DFT results

TeO3 (Fd-3m) by evGW0 -> calculated bandgap 3.21 eV; vs measured: TeO3 (R-3c): band gap = 3.1 eV (reanalysis of a published diffuse reflectance spectrum)
CdAlSbTe (Cc) by DFT-HSE06 -> calculated bandgap 1.75 eV
Pb2LuSbO6 (R3) by DFT-HSE06 -> calculated bandgap 4.13 eV
CsKNi3As3 (Amm2) by r2SCAN+rVV10 -> calculated bandgap 0.00 eV
InAlO3 (P63/mmc) by DFT-HSE06 -> calculated bandgap 4.10 eV
AgSnF5 (I-4) by r2SCAN+rVV10 -> calculated bandgap 2.09 eV
ThGa3 (Pm-3m) by DFT-r2SCAN -> calculated bandgap 0.00 eV
KNaTeS2 (Cmc21) by r2SCAN+rVV10 -> calculated bandgap 1.00 eV
LaBN2 (P-6) by DFT-HSE06 -> calculated bandgap 1.59 eV
CuScCl4 (Cmcm) by DFT-HSE06 -> calculated bandgap 2.74 eV
In3NbS2 (P-3m1) by optB86b-vdW -> calculated bandgap 0.00 eV
NdTc6Si2 (I4/mmm) by DFT-r2SCAN (remark: 4f levels left out) -> calculated bandgap 0.00 eV
hydrophilite (calcium chloride) by DFT-HSE06 -> calculated bandgap 7.06 eV; vs measured: band gap = 10.5 eV (single crystal, XPS and quantum yield)
cadmium hydroxyfluoride (Pmn21) by DD-r2SCANH with spin-orbit coupling -> calculated bandgap 5.62 eV
spinel ZnGa2O4 (Fd-3m) by DD-r2SCANH with spin-orbit coupling -> calculated bandgap 5.62 eV
ordered GaI0.5Br0.5 (Amm2) by G0W0 with spin-orbit coupling -> calculated bandgap 1.56 eV
MnRhBe2 (Fm-3m) by DFT-r2SCAN -> calculated bandgap 0.00 eV
Cs2TiO2F2 (Imm2) by r2SCAN+rVV10 -> calculated bandgap 3.39 eV
Ba3AsN (P63/mmc) by DFT-HSE06 -> calculated bandgap 1.46 eV
boron thiophosphate (I222) by DFT-HSE06 -> calculated bandgap 2.95 eV; vs measured: BPS4 (alloy, Ibam): band gap = 3.3 eV (UV-vis-NIR spectroscopy)
Dy2Pt4Ga3 (R-3m) by DFT-r2SCAN (remark: 4f levels left out) -> calculated bandgap 0.00 eV
Na3VO4 (Pmn21) by DFT-HSE06 -> calculated bandgap 5.76 eV
SmCuO2 (R-3m) by DFT-HSE06 (remark: 4f levels left out) -> calculated bandgap 3.85 eV
LiNi4Sn5 (P-6m2) by DFT-r2SCAN -> calculated bandgap 0.00 eV